{"compound": "In2GaAl3N6", "space_group": "P31m", "method": "PBE", "a [Å]": 5.690, "lattice parameter c [Å]": 5.359, "density [g/cc]": 5.132, "average nearest-neighbor distance ⟨dNN⟩ [Å]": 1.952, "d_min(N–first shell) [Å]": 1.888, "longest center-to-vertex distance in the N coordination polyhedron [Å]": 2.193}
{"compound": "Co6Ge4P2Sr3", "space_group": "Immm", "method": "PBE", "largest atomic spin magnetic moment [μB]": 0.260}
{"compound": "BiO6Pb2Ta", "space_group": "Amm2", "system": "+1% biaxial strain parallel to (001)", "method": "HSE06@PBE", "remark": "doubtful: the step to a band edge, which was taken from another method's bands, may not hold here", "computed electronic band gap [eV]": 2.43}
{"compound": "BrCsHTl", "space_group": "P4mm", "method": "LDA", "V/N [Å³/atom]": 32.8}
{"compound": "CdNiO4Zn2", "space_group": "Cm", "method": "PBE", "DOS near EF (about ±0.2 eV) [states/eV per atom]": 0.296, "spin polarization around the Fermi energy [%]": -95.15, "largest atomic spin magnetic moment [μB]": 1.553}
{"compound": "Ca6PBiCl6", "space_group": "P4/mmm", "method": "PBE", "density [g/cc]": 2.830, "average nearest-neighbor distance ⟨dNN⟩ [Å]": 2.869, "a [Å]": 5.889, "lattice parameter c [Å]": 11.72, "average nearest-neighbor distance at the 6-coordinate Bi site [Å]": 2.996}
{"compound": "Sb2Se2Te", "system": "sheet, -1.5% biaxial strain in its plane", "method": "PBE", "ionisation energy [eV]": 5.45}
{"compound": "platinum", "space_group": "Fm-3m", "method": "rVV10", "V/N [Å³/atom]": 16.3, "experimental value": "volume = 15.09 Å³/atom (diffraction)"}